DFT results

| Compound | Symmetry | Case | Functional | Remark | Result | experiment |
|---|---|---|---|---|---|---|
| LaF2I | R-3m | - | HSE06+D3 | - | calculated energy band gap 4.79 eV | - |
| Pd5ZnBi | P4/mmm | ε_biax = +2% in the (001) plane | DFT (r2SCAN) | doubtful | average DOS within approximately ±0.2 eV of the Fermi level 0.574 states/eV per atom; total energy per atom referenced to zero strain 4.273 meV/atom | - |
| hexagonal Ni3Sn | - | under 2 GPa | DFT (r2SCAN) | - | change in cell volume -1.043 % | - |
| KTaO3 | Pnma | at 3 GPa | GLLB-SC | - | electron effective mass m* 1.32 m_0 | KTaO3 (phase not stated): electron mass = 0.8 m_e (n-type, slightly oxygen-deficient, from transport, transport measurements) |
| TaAlW2Mo2 | I4/mmm | - | EAM (force field) | - | lowest ω_opt(Γ) (< 0 if imaginary) 79.04 1/cm | - |
| RbAuSe | Cmcm | - | PET-OMAD-S+D3(BJ) (machine-learned potential) | - | mean atomic volume 28.6 A^3/atom | volume = 31.76 Å³/atom (diffraction) |
| Cu2CoGaSe4 | I-42m | - | DFT-PBEsol | - | average DOS within approximately ±0.2 eV of the Fermi level 0.454 states/eV per atom; degree of spin polarisation around E_F 21.67 %; maximum local spin moment 1.813 μ_B | - |
| Li2HgSiS2Se2 | Ama2 | - | DFT (r2SCAN) | - | enthalpy of formation -0.90 eV/atom | - |
| ilmenite nickel titanium trioxide | R-3 | uniaxial strain ∥ [0001]: -1% | rigid-ion Morse (force field) | - | total energy per atom referenced to zero strain 0.835 meV/atom; uniaxial stress (tension positive) -2.543 GPa | - |
| BaAu4Bi4 | I4/m | - | DFT (r2SCAN) | - | lowest ω_opt(Γ) (< 0 if imaginary) 14.83 1/cm | - |
| WP4 | C2/c | - | DFT-PBEsol | - | average DOS within approximately ±0.2 eV of the Fermi level 0.109 states/eV per atom; Voigt–Reuss–Hill shear modulus 101.2 GPa; VRH-averaged elastic modulus E 249.1 GPa; Poisson's ratio ν_H in the Hill approximation 0.230; polycrystalline longitudinal sound velocity 6.722 km/s; aggregate shear-wave velocity V_S 3.980 km/s | - |
| YVOSe2 | C2/m | ferromagnetic | DFT (r2SCAN) | - | average DOS within approximately ±0.2 eV of the Fermi level 0.129 states/eV per atom; degree of spin polarisation around E_F 82.61 %; maximum local spin moment 1.913 μ_B | - |
| Hf2CoMg | F-43m | - | DFT (r2SCAN) | - | magnetic moment 0.25 μB/atom | - |
| MgZrGa6 | Cm | - | DFT (r2SCAN) | doubtful | total-energy difference E − E(ordered P4/mmm) -2.420 meV/atom | - |
| ordered Mg0.5Zn0.5Se | R3m | - | DFT-PBEsol | - | lowest ω_opt(Γ) (< 0 if imaginary) 37.84 1/cm | - |
| MgInSnBi | P4mm | - | TM | - | average DOS within approximately ±0.2 eV of the Fermi level 0.438 states/eV per atom; mean Fermi velocity ⟨v_F⟩ 9.547 10⁵ m/s | - |